Simulation summary

PBEsol predicts that rock-salt NbC (space group No. 225) has a D(EF) of 0.357 states/eV per atom and an average band velocity magnitude at EF of 8.227 10⁵ m/s.
PBE predicts that ordered NaReAs0.5P0.5 (space group No. 99) (+3% biaxial strain parallel to (001), zero out-of-plane strain) has an electronic density of states near the Fermi level (within about 0.2 eV) of 0.584 states/eV per atom, an elastic strain energy of 20.98 meV per atom and a mean in-plane stress (negative in compression) of 5.676 GPa.
PBE predicts that ZrCoBi (space group No. 216) (biaxial ε∥ = +3%, (110) plane) (remark: doubtful) has an electron band mass of 1.78 m_0.
MACE-MPA-0 (machine-learned potential) gives TiTaRu2 (space group Fm-3m) (remark: without LO-TO splitting) an ω_max(Γ) of 228 cm-1.
LDA gives ScTa (space group P-3m1) an electronic density of states near the Fermi level (within about 0.2 eV) of 1.279 states/eV per atom and an average band velocity magnitude at EF of 2.150 10⁵ m/s.
revPBE+D3(BJ) predicts that MgGeO3 (space group No. 12) (biaxial ε∥ = -2%, (001) plane) has an electron band mass of 0.36 m_0.
PBE predicts that 3R-NbS2 (space group No. 160) has an electronic density of states near the Fermi level (within about 0.2 eV) of 0.851 states/eV per atom and an average band velocity magnitude at EF of 2.529 10⁵ m/s.
HSEsol gives a sheet of BiSbTe3 (+3.2% biaxial strain in its plane) (remark: doubtful) an ionization potential (IP) of 5.74 eV.
PBE predicts that Zr2TiPdSi4 (space group No. 6) (biaxial ε∥ = -3.6%, (001) plane) has an electronic density of states near the Fermi level (within about 0.2 eV) of 0.521 states/eV per atom, an elastic strain energy of 26.61 meV per atom and a mean in-plane stress (negative in compression) of -7.160 GPa.
PBEsol gives CdNi3O4 (space group No. 221) (remark: doubtful) a net magnetic moment μ of 0.20 μB per atom.
PBE gives Mg15V11InPb2 (space group No. 8) a lattice parameter along the a axis of 10.41 Å, a b-axis lattice constant of 14.31 Å, a c-axis lattice parameter of 8.998 Å and a conventional-cell β of 123.6 degrees.
In the lab, NiCu2Zn (P4/mmm) shows a = 3.635, c = 3.635 Å. PBEsol gives NiCu2Zn (space group No. 123) a lattice parameter along the a axis of 3.542 Å, a c-axis lattice parameter of 3.646 Å, a ρ of 9.116 g cm⁻³, a mean NN distance of 2.505 Å, a minimum distance from Cu to its nearest neighbors of 2.505 Å and a maximum first-shell Cu–neighbour separation r_max of 2.542 Å.
rigid-ion Morse (force field) predicts that SrAl2SnO6 (space group No. 155) has a V/N of 10.5 Å^3/atom.
PBEsol gives ZrTi3MoN5 (space group R3m) (-2.4% biaxial strain in the (0001) plane, other dimensions held) an electronic density of states near the Fermi level (within about 0.2 eV) of 0.344 states/eV per atom, an elastic strain energy of 25.88 meV per atom and a mean in-plane stress (negative in compression) of -18.24 GPa.
TASK gives ScSbSeTe2 (space group P21/m) (-4.5% biaxial strain in the (001) plane) a calculated Eg^dir of 1.333 eV.
When TlBiS2 (R-3m) at ambient pressure is measured, the band gap is 0.4 eV. HSE06@PBE predicts that TlBiS2 (space group No. 166) (at 2 GPa) has a calculated E_gap of 0.70 eV.
WC predicts that PdNiSi (space group No. 216) has an electronic density of states near the Fermi level (within about 0.2 eV) of 0.606 states/eV per atom and an average band velocity magnitude at EF of 6.702 10⁵ m/s.
PBE+D3(BJ) predicts that KYInTaO6 (space group No. 99) has a ρ of 6.373 g cm⁻³, a mean NN distance of 2.134 Å, a lattice parameter along the a axis of 4.004 Å, a c-axis lattice parameter of 8.447 Å and an average In-site bond length (5 nearest neighbors) of 2.106 Å.
PET-OMat-S (machine-learned potential) gives ordered Ga0.5Al0.5N (space group No. 160) (remark: without LO-TO splitting) an ω_max(Γ) of 694 cm-1.
GFN1-xTB (tight binding) predicts that ordered AlP0.5As0.25Sb0.25 (space group No. 8) (-1.5% strain applied along the [010] axis) has a V/N of 22.0 Å^3/atom.
revPBE gives a 2D sheet of HfSnTe2Se2 (remark: doubtful) a work function of 5.44 eV.
GFN1-xTB (tight binding) predicts that TaW3S4Se4 (space group No. 156) has an electronic density of states near the Fermi level (within about 0.4 eV) of 0.290 states/eV per atom.
PBEsol gives Zr2CN (space group No. 123) ([110], [001] shear strain component = +3.6%) an electronic density of states near the Fermi level (within about 0.4 eV) of 0.259 states/eV per atom, an elastic strain energy of 7.973 meV per atom and a shear stress of 5.783 GPa.
PBE predicts that Al2PSb (space group R3m) has a lowest optical-branch frequency at the BZ center (negative for an imaginary mode) of 74.83 cm-1.